Benchmark for Cu2CoGeS4 (I-42m)

Volume: calculated: HSEsol 17.99 Å³/atom; DFT (r2SCAN) 18.14 Å³/atom; DFT (PBE) 18.4 Å³/atom | lab: 18.35 Å³/atom (diffraction)
Density: calculated: HSEsol 4.46 g/cm³; DFT (PBE) 4.36 g/cm³; DFT (r2SCAN) 4.43 g/cm³ | lab: 4.36 g/cm³ (tetragonal, from X-ray lattice parameters); 4.3747 g/cm³ (tetragonal, X-ray density); 4.37 g/cm³ (tetragonal, X-ray density); 4.348 g/cm³ (tetragonal, from X-ray lattice parameters)